## ilmenite-type MgSnO3 (space group R-3)
SevenNet-0 (machine-learned potential) results
volume: 12 Å³ per atom

## InBNP (space group P3m1, trigonal)
r²SCAN+D3(BJ)-ATM results
volume: 14 Å³ per atom

## ordered Ga$_{0.5}$Al$_{0.5}$P (space group R3m, rhombohedral), (0001)-plane biaxial strain: -1.2%
GGA-PBEsol results
volume: 20 Å³ per atom

## TaSe$_{2}$ (space group P6$_{3}$/mmc, hexagonal)
PBE+D3(BJ) results
volume: 21 Å³ per atom
measured: volume 21.58 Å³/atom (diffraction)